Within PBEsol, Sn3SSe2 (space group P-3m1, No. 164) is found to have a cell volume per atom of 25.3 A^3/atom. Within AM05, CdCu3O4 (cadmium copper oxide) (space group P3m1, No. 156) is found to have a cell volume per atom of 12.3 A^3/atom. NbSiC2 (space group P6_3mc, No. 186) was studied in PET-OMAD-S (machine-learned potential), where its cell volume per atom equals 12.2 A^3/atom. the W-Pt compound WPt (space group Pmma, No. 51) ((100) biaxial strain, ε = -3%) was studied in PBE, where its cell volume per atom equals 14.9 A^3/atom. Experiment gives TiCu (P4/nmm) a volume of 14.22 Å³/atom (diffraction). Within r2SCAN, gamma-TiCu is found to have a cell volume per atom of 14.1 A^3/atom. NbWN2Br2 (space group Cm, No. 8) was studied in PBE+D3(BJ), where its cell volume per atom equals 16.3 A^3/atom. In4AsN3 (space group P-43m, No. 215) was studied in SCAN, where its cell volume per atom equals 18.3 A^3/atom. Zn6S5Se (space group P3m1) (-1% biaxial strain in the (0001) plane) was studied in PBEsol, where its cell volume per atom equals 19.4 A^3/atom. Within PBE+D4, SrCu2O2 (space group I41/amd) (+2% biaxial strain in the (110) plane) is found to have a cell volume per atom of 15.1 A^3/atom. ordered Ga0.5Al0.5N (space group P3m1, No. 156) ((0001) biaxial strain, ε = -1.2%) was studied in PBE, where its cell volume per atom equals 11.0 A^3/atom. Within PBE, Co4HfZrSi4 (space group Cmmm) (+1.5% uniaxial strain along [010]) is found to have a cell volume per atom of 13.5 A^3/atom. HfTaMoC3 (hafnium tantalum molybdenum carbide) (space group C2/c, No. 15) (uniaxial strain ∥ [010]: +2%) was studied in PET-MAD-S 1.6 (machine-learned potential), where its cell volume per atom equals 11.3 A^3/atom. When BaTiO3 (P4mm) is measured, the volume is 12.86 Å³/atom (diffraction). Within RPBE+U, tetragonal barium titanium oxide is found to have a cell volume per atom of 14.0 A^3/atom. As measured, HfRh3 (Pm-3m) has a volume of 14.96 Å³/atom (diffraction). Within PBE, Cu3Au-type HfRh3 is found to have a cell volume per atom of 15.4 A^3/atom. When NaSb (P21/c) is measured, the volume is 29.80 Å³/atom (diffraction). NaSb (space group P63/mmc) (started as NiAs type) was studied in PBE, where its cell volume per atom equals 29.3 A^3/atom. Within PBEsol, Sr2ZrTiO6 (space group Amm2) is found to have a cell volume per atom of 13.2 A^3/atom. LaPd2Ge2 (lanthanum palladium germanide) (space group I4/mmm, No. 139) (pressurized to 8 GPa) was studied in PET-OMat-S (machine-learned potential), where its cell volume per atom equals 18.5 A^3/atom. the Ce-Pd-Ga compound CePdGa6 (space group P4/mmm, No. 123) ((100) biaxial strain, ε = -2%) was studied in r2SCAN, where its cell volume per atom equals 18.1 A^3/atom. Within PBE, Pb2SeTe (space group R-3m) is found to have a cell volume per atom of 32.6 A^3/atom. Within r2SCAN, the Ti-Rh-Ni compound Ti4Rh5Ni (space group P4/mmm, No. 123) is found to have a cell volume per atom of 14.2 A^3/atom. Within PBE+D3(BJ), WMo3Te8 (space group Pm) (+1% biaxial strain in the (001) plane) is found to have a cell volume per atom of 24.4 A^3/atom. As measured, BaZrO3 (Pm-3m) has a volume of 14.73 Å³/atom (diffraction). cubic BZO was studied in LDA, where its cell volume per atom equals 14.3 A^3/atom. Within PET-MAD-S 1.6 (machine-learned potential), ordered AgCl0.5Br0.5 (space group P4/mmm, No. 123) is found to have a cell volume per atom of 22.9 A^3/atom. SnGe7C4 (space group Cm) was studied in PET-MAD-S 1.6 (machine-learned potential), where its cell volume per atom equals 15.9 A^3/atom. In the lab, unstrained FeAlF5 (Immm) shows a volume of 11.71 Å³/atom (diffraction). Within PBEsol, FeAlF5 (iron aluminum fluoride) (space group Immm, No. 71) (uniaxial strain ∥ [010]: +2.25%) is found to have a cell volume per atom of 12.1 A^3/atom. Ga2AlSb3 (gallium aluminum antimonide) (space group P3m1, No. 156) ((10-10) biaxial strain, ε = +2%) was studied in PBEsol, where its cell volume per atom equals 29.5 A^3/atom. Within r2SCAN, Ba2Bi2O5 (barium bismuth oxide) (space group P2_1/c, No. 14) ((001) biaxial strain, ε = -2.4%) is found to have a cell volume per atom of 18.4 A^3/atom. InVC2 (space group R3m) was studied in PBEsol, where its cell volume per atom equals 13.6 A^3/atom. Sc2InGaO6 (space group P-3m1) was studied in SevenNet-l3i5 (machine-learned potential), where its cell volume per atom equals 12.6 A^3/atom. GaIn5N6 (gallium indium nitride) (space group P3m1, No. 156) was studied in PET-OMat-S+D3(BJ) (machine-learned potential), where its cell volume per atom equals 15.1 A^3/atom. Within SevenNet-0+D3(BJ) (machine-learned potential), spinel germanium(IV) nitride is found to have a cell volume per atom of 10.1 A^3/atom. Experimentally, unstrained SiO2 (P6222) has a volume of 13.23 Å³/atom (diffraction). SiO2 (space group P6222) (+2% biaxial strain in the (0001) plane) was studied in PET-MAD-S 1.6 (machine-learned potential), where its cell volume per atom equals 13.9 A^3/atom.